{"compound": "KAsSe2", "space_group": "P-1", "method": "an optimally tuned hybrid (PBE-based)", "short-range HFX fraction α_SR (tuned) [%]": 31.1, "⟨r²⟩ − ⟨r⟩² of the Wannier function used for tuning [Å²]": 2.34}
{"compound": "Hg2Pd3", "space_group": "I4/mmm", "method": "r2SCAN+rVV10", "magnetic moment per atom [μB per atom]": 0.00}
{"compound": "Be4NaAs4", "space_group": "Cmmm", "method": "r2SCAN+rVV10", "ρ [g cm⁻³]": 3.59, "cohesive energy of the solid [eV atom⁻¹]": 3.39, "DOS at E_F [per eV per atom]": 0.186}
{"compound": "CdBaOS", "space_group": "P63mc", "method": "r²SCAN", "magnetic moment per atom [μB per atom]": 0.00}
{"compound": "NbOCl3", "space_group": "P-421m", "method": "r2SCAN, of the electrons alone", "birefringence magnitude": 0.087, "refractive index": 1.963}
{"compound": "Cs2BiInBr6", "space_group": "I4/m", "method": "r2SCAN+rVV10, averaged at 300 K", "average hole effective mass [m₀]": 0.13}
{"compound": "BaPdTlBi", "space_group": "Cmcm", "method": "PBEsol", "logarithmic average phonon frequency ω_log [meV]": 3.9, "clean-limit London penetration depth [nm]": 81, "ξ_0 (clean limit) [nm]": 238, "spread of SC gap Δ(k) over the FS [%]": 37, "product λ⟨ω²⟩ of EPC constant and mean square phonon frequency [meV²]": 34}
{"compound": "La2CaO4", "space_group": "Fd-3m", "method": "r²SCAN", "remark": "without LO-TO splitting", "maximum zone-center phonon frequency (no LO-TO splitting) [cm^-1]": 486}
{"compound": "HgBaGe", "space_group": "P-6m2", "method": "r2SCAN, for the best-conducting or the mean polarisation", "energy of the lowest-lying plasmon mode for the most conducting or the mean polarization [eV]": 9.55}
{"compound": "Zr3B4N", "space_group": "R-3m", "method": "PBEsol, quasi-harmonic to first order", "mean linear thermal expansivity at room temperature calculated with the PBEsol functional [×10⁻⁶ K⁻¹]": 5.4, "PBEsol mean coefficient of linear thermal expansion (CLTE) between 300 and 1000 K [×10⁻⁶ K⁻¹]": 6.9, "mode-averaged Grüneisen parameter at room temperature calculated with the PBEsol functional": 1.49, "PBEsol temperature derivative of pressure at constant volume at room temperature [MPa/K]": 4.00}
{"compound": "CoScB2O6", "space_group": "P21/c", "method": "r2SCAN+rVV10", "formation energy from the elements [eV atom⁻¹]": -2.60}
{"compound": "BiPd", "space_group": "P63/mmc", "method": "linear response in PBEsol", "λ_ep": 0.47}
{"compound": "DyCrB4", "space_group": "Pbam", "method": "r²SCAN", "mean atomic volume [A^3/atom]": 9.8}
{"compound": "K2MgPd2", "space_group": "P4/nmm", "system": "wavelength: 633, thickness: 10", "method": "r²SCAN", "average C_abs/V of a small sphere in water (λ = 400–700 nm) [μm² per μm³]": 63.6, "average C_abs/V of a small sphere in water (λ = 700–1350 nm) [μm² per μm³]": 14.2, "imaginary part of the interband dielectric function averaged over 800–2500 nm": 10.5}
{"compound": "AlN3Cl2", "space_group": "C2/m", "method": "r2SCAN+rVV10", "formation energy from the elements [eV atom⁻¹]": -0.73}
{"compound": "GaInS3", "space_group": "Ama2", "method": "HSE06", "calculated E_g [eV]": 2.64, "experiment": "GaInS3 (P61): band gap = 2.73 eV (imaging spectroscopic ellipsometry)"}
{"compound": "CaBaGe", "space_group": "Pnma", "method": "HSE06", "calculated E_g [eV]": 0.66}
{"compound": "TeSe2", "space_group": "C2", "system": "gap: own, wavelength: 589, thickness: 500", "method": "r²SCAN", "calculated Kane energy E_P of the lowest direct interband transition [eV]": 2.11}
{"compound": "RbAl2TaO6", "space_group": "R-3", "method": "r²SCAN", "magnetic moment per atom [μB per atom]": 0.00}
{"compound": "Ir2SnAsSe2", "space_group": "Pm", "method": "r2SCAN+rVV10", "ρ [g cm⁻³]": 10.45, "cohesive energy of the solid [eV atom⁻¹]": 4.94, "DOS at E_F [per eV per atom]": 0.197}
{"compound": "Na7S2Cl3", "space_group": "P3m1", "method": "r2SCAN+rVV10", "static k value": 5.6}
{"compound": "MoI2F6", "space_group": "Fmmm", "method": "optB86b-vdW", "ρ [g cm⁻³]": 3.63, "formation energy ΔE_cp relative to the most competing phases [meV/atom]": 65, "DOS at E_F [per eV per atom]": 0.50}
{"compound": "β-trimagnesium diarsenide", "method": "r2SCAN+rVV10", "m_e* [m₀]": 0.32}
{"compound": "sodium aluminum dioxide", "space_group": "Pbca", "method": "r²SCAN", "ρ [g cm⁻³]": 2.84, "formation energy ΔE_cp relative to the most competing phases [meV/atom]": 15, "cohesive energy of the solid [eV atom⁻¹]": 5.39, "experiment": "NaAlO2 (β, Pna21): density = 2.74 g/cm³"}